Crystal  Space group  System  Functional  Remark  Result  measured
Rb₃YB₂O₆  Pnnm  -  an optimally tuned hybrid (PBE-based, with a spin-orbit correction)  -  calculated Eg^dir − Eg (optimally tuned hybrid) 0.00 eV  -
PdBi₈Ge₇Se₂₀  Cm  -  r²SCAN+rVV10  -  formation enthalpy -0.30 eV/atom  -
PtYAs  P6₃/mmc  -  r²SCAN  -  formation enthalpy -1.39 eV/atom  -
CuZrSi  Pnma  -  r²SCAN  -  calculated density 6.56 g/cm^3; E_hull (compound itself excluded from the hull) -33 meV atom⁻¹; E_coh per atom 5.46 eV/atom; D(EF) 0.39 per eV per atom  -
TlPd  P6₃/mmc  (101̄0) slab  r²SCAN  -  r2SCAN-calculated energy of nondissociative adsorption of H₂O -0.30 eV  -
In₂Hg₃Te₆  C2  -  HSE  -  calculated smallest direct band-gap energy Eg,dir 1.00 eV; bandgap calculated with spin–orbit coupling (SOC) 0.72 eV  In2Hg3Te6 (defect zincblende, F-43m): band gap = 0.73 eV (single crystal, direct); In2Hg3Te6 (phase not stated): band gap = 0.78 eV (100 K)
Tb3Al  Pm-3m  -  r²SCAN  4f moments left out; the magnetic order is undecided  magnetic moment per atom 0.19 Bohr magnetons per atom  -
CrLa₃₁  Pm3̄m  -  GGA-PBEsol  -  magnetic moment per atom 0.00 Bohr magnetons per atom  -
PdAu2Te6  P-31m  -  r²SCAN+rVV10  -  exfoliation energy per unit area 53.1 meV/Å²; exfoliation energy without dispersion correction 33.8 meV/Å²  -
calcium tantalum oxynitride (CaTaO₂N)  Pmc2₁  -  HSE  -  magnetic moment per atom 0.00 Bohr magnetons per atom  -
VZn₂BiO₆  Pnma  -  HSE  -  calculated Eg 4.13 eV  VZn2BiO6 (P-1): band gap = 2.4 eV (powder, diffuse reflectance)
RuNaAs  P4/nmm  -  r²SCAN  -  formation enthalpy -0.51 eV/atom  -
Cu₅Ge₂  Cmcm  -  r²SCAN  -  formation enthalpy 0.07 eV/atom  -
In₂Bi₂Te₅  P3̄m1  -  rev-vdW-DF2  -  calculated density 7.22 g/cm^3; E_hull (compound itself excluded from the hull) 4 meV atom⁻¹; D(EF) 0.30 per eV per atom  -
FeNiLaCaO₆  Pc  neutral oxygen vacancy, O-rich  r²SCAN  -  formation enthalpy 2.12 eV  -
Al₂GaP₃  Cc  -  r²SCAN  -  shear modulus μ 53 GPa; E 134 GPa  -